PET-OMat-S (machine-learned potential) predicts that monoclinic Hf3ZrZn2In5 (Pm) has a Hill shear modulus of 48.58 GPa, a Hill-averaged Young's modulus of 123.4 GPa, a highest zone-center phonon frequency of the computed cell of 199.4 cm⁻¹, a ΔE_mix vs. P2/m Zr4Zn2In5 and P2/m Hf4Zn2In5 of 1.419 meV atom⁻¹, a VRH Poisson's ratio of 0.270 and a polycrystalline longitudinal sound velocity of 4.006 km s⁻¹.

DFT-LDA predicts that the (010) orthorhombic Na5InO4 surface (Pmmn) (15.2 Å film) has a VBM depth below vacuum of 3.96 eV.

r²SCAN predicts that a neutral Ti-on-Ga antisite in MgTi2FeIr2Ga2 (P-4m2) (32-atom cell) has a mean outward NN displacement Δr around the defect of -0.001 angstrom and a max. displacement of host atoms of 0.097 angstrom.

SOGGA predicts that orthorhombic HfNi3 (Pmmn) (remark: doubtful: the average over energy may be far from the value at the Fermi level itself, and can even change the other way) has a DOS within ~0.4 eV of E_F of 0.651 states/eV per atom.

GGA-PBEsol predicts that Y2CrPt3Si4 (P-4m2) has a DOS within ~0.4 eV of E_F of 0.412 states/eV per atom, an electron spin polarization in an energy window around E_F of -2.87 % and a maximum spin magnetic moment on a single atom of 2.057 Bohr magnetons.

HSE predicts that the (110) tetragonal ordered CoGa0.75Al0.25 surface (P4/mmm) (10.0 Å film) has a vacuum work function of 4.82 eV.

HSE gives orthorhombic ordered ZrSe0.5S0.5 (Imma) a calculated band gap of 0.00 eV.

GGA-PBEsol gives orthorhombic AlB2PAs2 (Imm2) a volume of 15.6 Å³ per atom.

PBE0 predicts that a neutral Zn antisite on the Cd site (ZnCd) in rhombohedral ordered Cd0.25Zn0.75O (R-3m) (32-atom cell) has a calculated maximum bandgap in the neighbourhood of the Fermi energy of 2.678 eV and a calculated HOMO-LUMO gap of 2.678 eV. In experiments on Cd0.25Zn0.75O (alloy, P63mc), the band gap is 2.46 eV (film, near-band-edge luminescence).

r²SCAN gives a neutral Ni vacancy defect (VNi) in triclinic RuPtNi2Si8 (P-1) (36-atom cell) a DOS within ~0.4 eV of E_F of 0.258 states/eV per atom.

GGA-PBEsol gives a neutral H vacancy defect (VH) in a sheet of YHBrI (36-atom cell) (remark: doubtful) an electron affinity of 3.41 eV.

SevenNet-l3i5+D3(BJ) (machine-learned potential) predicts that triclinic Sb2SnTeSe4 (P1) has a volume of 31.7 Å³ per atom.

HSE12+SOC gives YNbN2O (Pmc21) (remark: doubtful) an electron effective mass of 1.02 m₀.

HISS predicts that a sheet of HfZrSSe3 (Cm) (3 layers) has a calculated band gap of 1.56 eV.

HISS+SOC gives orthorhombic Sr2CeO4 (Pbam) a calculated minimum direct energy gap of 4.962 eV.

r²SCAN gives In substituting for Ga in Ga2Se2Te (I41md) (1 in 12) a substitution energy of 0.05 eV.

PET-MAD-S 1.6 (machine-learned potential) gives rhombohedral BaSnF6 (R-3m) a volume of 15.1 Å³ per atom.

HSE predicts that the (010) monoclinic CaNb2O6 surface (C2/m) (7.6 Å film) has a calculated minimum direct energy gap of 5.289 eV.

HSE gives a neutral Se vacancy (site 3 of 3) in Ca4MgSe5 (R-3m) (40-atom cell) a calculated maximum bandgap in the neighbourhood of the Fermi energy of 1.546 eV and a calculated HOMO-LUMO gap of 0.867 eV.

MVS predicts that the (0001) surface of MnIr2Al4 (R-3m) (13.4 Å film) has a magnetic moment of 0.46 Bohr magnetons per atom.

rev-vdW-DF2 gives the (001) pyrite-type GeN2 surface (9.4 Å film) a VBM depth below vacuum of 5.35 eV.

r²SCAN+SOC gives trigonal Nb6CrGa2 (P31m) a DOS within ~0.4 eV of E_F of 0.784 states/eV per atom.

PET-MAD-S 1.6+D3(BJ) (machine-learned potential) predicts that Ba3WO6 (R-3) has a Hill shear modulus of 25.43 GPa, a Hill-averaged Young's modulus of 69.99 GPa, an elastic stiffness constant C11 of 135.7 GPa, an elastic stiffness constant C12 of 70.70 GPa, an elastic stiffness constant C13 of 76.06 GPa and an elastic stiffness constant C33 of 130.1 GPa.

HSE predicts that a neutral Ag vacancy defect (VAg) in hexagonal SrAgSi (P63/mmc) (24-atom cell) has a DOS within ~0.4 eV of E_F of 0.577 states/eV per atom.

r²SCAN+SOC predicts that a neutral Ru vacancy defect (VRu) in tetragonal SrLaRu2Ge2 (P4mm) (24-atom cell, from the pure elements) (remark: doubtful: it includes the strain energy of another functional's geometry) has an E_form of 1.27 eV.

HSE predicts that the (001) surface of Cd2SiO4 (Fddd) (5.9 Å film) has an electron affinity of 4.79 eV.

TM gives the (001) triclinic Cs2Hg3Ge2S8 surface (P-1) (8.5 Å film) an electron affinity of 3.56 eV.

GGA-PBEsol predicts that chalcopyrite CuInSe2 has a formation enthalpy of -0.41 eV per atom. As measured, it has a formation enthalpy of -200 kJ/mol.

r²SCAN gives a Cu-for-Pt substitution (CuPt) in hexagonal Pt3In2 (P63/mmc) (1 in 24) a lattice constant a of 5.607 angstrom, a c-axis lattice parameter of 13.81 angstrom, an average bond length at the dopant site (11 nearest neighbors) of 2.812 angstrom and a volumetric strain based on volume per atom of -0.411 %.

GGA-PBEsol gives the (311) surface of L12 Pd3Sn (Pm-3m) (6.0 Å film) a surface energy γ of 1.68 J/m2.

HSE gives a Co-for-Al substitution (CoAl) in tetragonal AgCuAl2S4 (I-42m) (1 in 8) a calculated maximum bandgap in the neighbourhood of the Fermi energy of 2.067 eV, a calculated HOMO-LUMO gap of 0.000 eV and a maximum spin magnetic moment on a single atom of 2.552 Bohr magnetons.

GGA-PBEsol gives a F-for-O substitution (F_O) (2-fold site) in orthorhombic BaVO3Cl (Pnma) (1 in 24) (remark: doubtful: the cell isn't fully relaxed) a substitution energy of -0.27 eV.